When In2CaO4 (Pnma) is measured, the band gap is 3.2 eV (powder, approximate, RuO2-loaded photocatalyst). When In2CaO4 (orthorhombic, Pnma) is measured, the band gap is 3.88 eV (powder, diffuse reflectance). With r²SCANh, we obtain for In2CaO4 (Fd-3m) a calculated E_g (direct) of 3.45 eV, a calculated band gap in the presence of spin-orbit coupling of 3.45 eV, a density of 5.59 g/cc and a decomposition energy ΔE_d (compound minus competing phases) of 16 meV atom⁻¹.

Calculations on Bi2Ag2La (P4/nmm) with r²SCAN+rVV10 yield a net spin moment of 0.00 Bohr magnetons per atom.

Calculations on CaNb2O6 (Pbcn) with a hybrid's calculation of manganese's light (HSE06 ΔSCF on r²SCAN+U's structure, scaled to measurement) yield a Mn²⁺ photoluminescence (PL) energy of 2.023 eV.

With r2SCAN, we obtain for SrSb2 (C2/m) a density of 5.32 g/cc, a decomposition energy ΔE_d (compound minus competing phases) of 97 meV atom⁻¹, a cohesive energy of 3.01 eV per atom and an electronic DOS g(E_F) of 0.33 per eV per atom.

Calculations on LiSn3Se4 (I4/mmm) with r²SCAN+rVV10 yield an enthalpy of formation of -0.63 eV per atom.

Calculations on InMg2AgTe4 (I-42m) with r²SCAN+rVV10 yield an incompressibility of 41 GPa.

With r2SCAN, we obtain for TaDyC2 (R-3m) an incompressibility of 225 GPa.

With r2SCAN, we obtain for the Nb2S3(10-1) surface (P21/m) a H adsorption energy (r2SCAN) of 0.57 eV.